HfGeSiS6 [P2] | HSE06@PBE | calculated band gap: 2.44 eV
ZrSiC$_2$ [P6$_3$mc, No. 186] | DFT-LDA | effective mass of electrons: 0.20 m_0
D0a Cu$_3$Al | rSCAN | D(E) averaged from about 0.2 eV below to about 0.2 eV above E$_F$: 0.308 states/eV per atom
TiSiP$_2$I$_2$ [Pm, No. 6] | DFT-LDA | D(E) averaged from about 0.2 eV below to about 0.2 eV above E$_F$: 0.305 states/eV per atom
RuNiAg [Fmm2, No. 42] | AM05 (remark: doubtful: it includes the strain energy of another functional's geometry) | ΔE$_f$: 0.49 eV/atom
PbZnSe$_2$ [R-3m, No. 166] | AM05 | D(E) averaged from about 0.2 eV below to about 0.2 eV above E$_F$: 0.030 states/eV per atom
Ga$_3$P$_2$Sb [I-4m2, No. 119], -4.5% (110) biaxial strain, out-of-plane dimension fixed | HSE06@PBE | calculated band gap: 1.06 eV [experimental value: Ga3P2Sb (alloy, F-43m): band gap = 1.7 eV (film, spectroscopic ellipsometry)]
Ir$_7$Pt [Cmmm, No. 65], under biaxial strain of +1.2% in the (010) plane | PET-OMAD-S (machine-learned potential) | V/N: 14.4 Å^3/atom
MnFePtCo$_5$ [Pmmm, No. 47] | GGA-PBE | total magnetic moment per atom: 1.76 Bohr magnetons per atom
TiTa [Cmmm, No. 65], uniaxially strained by -2.4% along [100] | GGA-PBE | V/N: 17.6 Å^3/atom
K$_2$SnAs$_2$ [Ibam, No. 72] | GGA-PBEsol | effective mass of electrons: 0.16 m_0
TiIn2Bi2As [P-6m2] | PBE+D3(BJ) (remark: not the ground state) | V/N: 32.9 Å^3/atom
cubic perovskite barium titanate, under biaxial strain of -0.8% in the (001) plane | GGA-PBEsol (remark: doubtful) | hole effective mass (harmonic mean over directions): 1.143 m_0
Na$_3$AlP$_2$ [C2/c, No. 15] | PET-OMat-S+D3(BJ) (machine-learned potential) | V/N: 21.1 Å^3/atom [experimental value: Na3AlP2 (Ibam): volume = 22.63 Å³/atom (diffraction)]
vacancy-ordered double perovskite Rb2TiCl6 [Fm-3m] | GGA-PBEsol | V/N: 26.9 Å^3/atom [experimental value: volume = 27.13 Å³/atom (diffraction)]
Mo$_3$WS$_8$ [Imm2, No. 44], under biaxial strain of +2% in the (010) plane | GFN1-xTB (tight binding) (remark: doubtful: it relaxed to a cell whose proportions differ from the given one's by over 8%) | energy difference ΔE with respect to the unstrained lattice: 8.517 meV/atom | mean in-plane stress σ$_∥$ (positive = tensile): 3.749 GPa